Computed values

Calculations on MnSeS (space group P3m1) (m/n superlattice, m = 1, n = 1) with PBEsol+DMFT yield a largest lasting moment of a d shell in the paramagnet of 3.000 μB and a largest instantaneous moment of a d shell of 3.262 μB.
Measurements on Au (Fm-3m) find a volume of 16.88 Å³/atom (293 K, diffraction). With SG4, we obtain for Au (space group Im-3m) a volume of 17 Å³ per atom.
With LDA, we obtain for Zn4SeTe3 (space group R3m) (remark: doubtful: it includes the strain energy of another functional's geometry) a formation energy of -0.3 eV per atom.
Measurements on MoGe2 (phase not stated) find a band gap of 0 eV (metallic, no gap). Calculations on beta-molybdenum digermanide with LDA yield a calculated band gap of 0.0 eV.
Calculations on aluminium monotelluride (space group Fm-3m) with SevenNet-0 (machine-learned potential) yield a formation energy of -0.2 eV per atom.
With SevenNet-0 (machine-learned potential), we obtain for AlB2-type YB2 (space group P6/mmm) a formation energy of -0.6 eV per atom.
With r2SCAN, we obtain for NKN (space group Pmma) (m/n superlattice, m = 2, n = 2) a volume of 13 Å³ per atom.
Calculations on Ag2CuNiIn4 intermetallic (space group P-6m2) (m/n superlattice, m = 2, n = 2) with MACE-MPA-0 (machine-learned potential) yield a volume of 19 Å³ per atom.